Simulation summary

r²SCAN+rVV10 gives cuprous mercuric iodide (space group I-42m, #121) an E_f of -0.24 eV/atom.
HSE gives CoLa₄LiO₈ (space group C2/m, #12) an E_f of -2.99 eV/atom.
r²SCAN+rVV10 predicts that AgBiCdO4 (space group P2/m) has an E_f of -0.82 eV/atom.
GGA-PBE predicts that N₂OTaTb (space group Pnma, #62) has an E_f of -1.91 eV/atom.
r²SCAN gives Ca3(SO4)2(TeO3) (space group P1) an E_f of -2.26 eV/atom.
r²SCAN predicts that AsFe₃ (space group I4/mmm, #139) has an E_f of 0.01 eV/atom.
r²SCAN predicts that Sr2Fe3O3S2 (space group Pbam) has an E_f of -1.77 eV/atom.
r²SCAN+D4 predicts that ClLiTeZn (space group Pca2₁, #29) has an E_f of -1.22 eV/atom.
r²SCAN gives CsNb₃Se₆ (space group P6₃22, #182) an E_f of -1.18 eV/atom.
GGA-PBE gives CaCu₃O₄ (space group Pm-3n, #223) an E_f of -1.19 eV/atom.
r²SCAN gives FeMn₄Sb₄ (space group P-6m2, #187) an E_f of -0.12 eV/atom.
r²SCAN gives CrHfSi (space group Pnma, #62) (no spin) an E_f of -0.54 eV/atom.
r²SCAN+rVV10 predicts that BiO₄Pd₃ (space group Pm-3n, #223) has an E_f of -0.72 eV/atom.
r²SCAN gives AlPt₂Sc₂ (space group C2/m, #12) an E_f of -1.17 eV/atom.
r²SCAN gives BPt₄ (space group Pmma, #51) an E_f of -0.17 eV/atom.
r²SCAN gives B₂Fe₂Sc (space group I4/mmm, #139) (no spin) an E_f of -0.29 eV/atom.
r²SCAN predicts that MgZnNBr (space group Pnma) has an E_f of -0.90 eV/atom.
GGA-PBE gives rocksalt scandium monophosphide an E_f of -1.52 eV/atom. Measurements on it find a formation enthalpy of -343 kJ/mol, or -1.78 eV/atom (298 K, Knudsen effusion at 1767-2209 K).
r²SCAN gives Al₅Os₄ (space group I4/mmm, #139) an E_f of -0.50 eV/atom.
r²SCAN predicts that Bi₂MnNa₂ (space group Ibam, #72) has an E_f of -0.21 eV/atom.
r²SCAN predicts that caesium perrhenate (space group I4₁/a, #88) has an E_f of -2.05 eV/atom. Experimentally, CsReO4 (Pnma) has a formation enthalpy of -1076 kJ/mol (298 K).
r²SCAN gives Ca₃Ga₄Pt₄ (space group I-43m, #217) an E_f of -0.93 eV/atom.
r²SCAN gives Cs₃NiO₄ (space group I-42m, #121) an E_f of -1.11 eV/atom.
r²SCAN gives Li6TaNbS8 (space group F-43m) an E_f of -1.32 eV/atom.
GGA-PBE predicts that GaLi₂Pt (space group F-43m, #216) has an E_f of -0.66 eV/atom.
GGA-PBE predicts that Al₃O₆V (space group R-3, #148) has an E_f of -2.78 eV/atom.
r²SCAN+rVV10 predicts that Ba₂O₉V₃ (space group P2₁, #4) has an E_f of -3.00 eV/atom.
r²SCAN predicts that BaF₅Ga (space group P2₁2₁2₁, #19) has an E_f of -3.53 eV/atom.
r²SCAN gives niobium iron antimonide (space group P6₃mc, #186) (no spin) an E_f of -0.02 eV/atom.
r²SCAN+U+rVV10 predicts that Cs2NaMnBr6 (space group I4/mmm) has an E_f of -1.58 eV/atom.
HSE predicts that Ra2SnO4 (space group I4/mmm) has an E_f of -2.27 eV/atom.
r²SCAN gives alpha-lead(IV) oxide (no spin) an E_f of -0.96 eV/atom. Experimentally, PbO2 (α, orthorhombic, Pbcn) has a formation enthalpy of -265.77 kJ/mol (298 K).